Computed values

Within DFT (PBEsol), the Fe_Mo defect (3-fold site) in Hf2Mo2C3 (space group R3m, #160) (1/8 substitution) is found to have a D(E) averaged from about 0.4 eV below to about 0.4 eV above EF of 0.420 states/eV per atom. Within PET-OMat-S (machine-learned potential), the Zr_Hf⁰ defect (site 2 of 2) in Hf3ZrO8 (space group P-4m2, #115) (48-atom host supercell, chemical potentials taken from the elemental phases) is found to have an E_form of 0.27 eV. Within LAK, the C_N defect (next to 2 Ge and 1 Si) in Ge3Si3N8 (space group R3, #146) (1/16 substitution) is found to have a total spin moment ms of the cell of 1 Bohr magnetons and a largest single-site spin moment (m_max) of 0.416 Bohr magnetons. Within DFT (PBE), MoRe3S4Te4 (space group R3m, #160) is found to have a unit cell dimension a of 7.171 Å and a cell length c of 17.91 Å. vacancy-ordered double perovskite cesium hexachlorostannate(IV) (space group Fm-3m, #225) was studied in DFT-LDA, where its theoretical VBM–CBM gap equals 2.41 eV. In experiments on it, the optical gap is 4.39 eV (powder, UV-vis absorption edge). Within RPBE, a (001)-oriented scheelite-type lead(II) molybdate surface (film thickness 9.2 Å) (remark: doubtful: it includes the strain energy of another functional's geometry) is found to have a specific surface energy of 0.18 J/m2. Within DFT (PBEsol), the Va_Ta⁰ defect (site 1 of 2) in TaNb2P3 (space group Cm, #8) (36-atom host supercell, chemical potentials taken from the elemental phases) (remark: doubtful) is found to have an E_form of 4.43 eV. Within DFT (PBEsol), Cl substituting for O (next to 1 Ti) in tetragonal PbTiO3 (space group P4mm) (1 in 18) (remark: doubtful: the moment doesn't fit the electron count, so bands are partly filled on this k-mesh) is found to have a total spin moment ms of the cell of 0.739 Bohr magnetons and a largest single-site spin moment (m_max) of 0.200 Bohr magnetons.